Computed values

Formula & Symmetry & Case & measured & Theory & Remark & Result \\
\hline
ReSnS$_{3}$Se & #156 & under uniaxial strain of +1.2% in the [0001] direction & - & PBE+D3(BJ) & - & electronic DOS in a window of about ±0.2 eV centered on the Fermi energy 0.503 states/eV per atom; strain energy per atom 0.227 meV per atom; σ (uniaxial, tension positive) 0.516 GPa \\
Sr2TiBiSe6 & P4/mmm & - & - & LDA & - & electronic DOS in a window of about ±0.2 eV centered on the Fermi energy 0.478 states/eV per atom \\
C15 CaAl2 & Fd-3m & - & Young's modulus 85.5 GPa (nanoindentation), C11 97 GPa & GGA-PBE & - & electronic DOS in a window of about ±0.2 eV centered on the Fermi energy 0.458 states/eV per atom; arithmetic mean of the Voigt and Reuss shear moduli 41.71 GPa; modulus of elasticity (Hill average) 100.2 GPa; C11 111.3 GPa; C12 28.35 GPa; C44 41.87 GPa \\
NbTiC$_{2}$ & #123 & - & - & r²SCAN & - & electronic DOS in a window of about ±0.2 eV centered on the Fermi energy 0.301 states/eV per atom; mean Fermi velocity ⟨v$_{F}$⟩ 6.820 10⁵ m/s \\
Nb$_{3}$VN$_{4}$ & #166 & - & - & GGA-PBE & - & electronic DOS in a window of about ±0.2 eV centered on the Fermi energy 0.586 states/eV per atom \\
Ru2Cu3Al5 & P4/mmm & - & - & r²SCAN & doubtful: the k-mesh, or the interpolation on it, may be too coarse & electronic DOS in a window of about ±0.2 eV centered on the Fermi energy 0.222 states/eV per atom \\
L12 Fe$_{3}$Pd & - & - & - & r²SCAN+rVV10 & - & electronic DOS in a window of about ±0.2 eV centered on the Fermi energy 0.975 states/eV per atom; spin polarization near the Fermi level -70.57 %; largest local magnetic moment (spin contribution) 3.025 μ_B \\
ZnMn & #221 & - & Mn0.50Zn0.50 (alloy, β1, CsCl type, Pm-3m): ordered moment 3.4 μB (for Mn, canted, total Mn moment, neutron diffraction) & r²SCAN & not the ground state & electronic DOS in a window of about ±0.2 eV centered on the Fermi energy 0.493 states/eV per atom; mean Fermi velocity ⟨v$_{F}$⟩ 6.313 10⁵ m/s; spin polarization near the Fermi level -41.19 %; largest local magnetic moment (spin contribution) 3.801 μ_B \\
TaPtSe4 & C2/m & - & - & LDA & - & electronic DOS in a window of about ±0.2 eV centered on the Fermi energy 0.556 states/eV per atom \\
NaRhO2 & R-3m & - & - & RPBE & doubtful & electronic DOS in a window of about ±0.2 eV centered on the Fermi energy 0.181 states/eV per atom \\
Sr2TiMnO6 & P4/mmm & +1.6% biaxial strain in the (001) plane & - & GGA-PBE & not the ground state; doubtful & electronic DOS in a window of about ±0.2 eV centered on the Fermi energy 0.121 states/eV per atom; spin polarization near the Fermi level 55.73 % \\
Cu$_{2}$AgGe & #6 & -4.5% [010] uniaxial strain, lateral dimensions fixed & - & GGA-PBE & - & electronic DOS in a window of about ±0.2 eV centered on the Fermi energy 0.276 states/eV per atom; σ (uniaxial, tension positive) -8.011 GPa \\
B2 AuTi & - & - & AuTi (Pmma): ordered moment 0.15 μB (for Ti, at 2 K, by neutron diffraction, on a polycrystal) & GGA-PBEsol & - & electronic DOS in a window of about ±0.2 eV centered on the Fermi energy 1.368 states/eV per atom; mean Fermi velocity ⟨v$_{F}$⟩ 2.699 10⁵ m/s; spin polarization near the Fermi level 24.35 %; largest local magnetic moment (spin contribution) 0.470 μ_B \\
NiTi2 & Fm-3m & on the lattice of NiCu2 & - & GGA-PBE & - & electronic DOS in a window of about ±0.2 eV centered on the Fermi energy 1.597 states/eV per atom; mean Fermi velocity ⟨v$_{F}$⟩ 2.358 10⁵ m/s; largest local magnetic moment (spin contribution) 0.000 μ_B \\
B2 MgAg & Pm-3m & - & - & GGA-PBEsol & - & electronic DOS in a window of about ±0.2 eV centered on the Fermi energy 0.278 states/eV per atom \\
L12 Ni$_{3}$Pt & #221 & - & - & WC & doubtful & electronic DOS in a window of about ±0.2 eV centered on the Fermi energy 1.602 states/eV per atom; mean Fermi velocity ⟨v$_{F}$⟩ 2.394 10⁵ m/s \\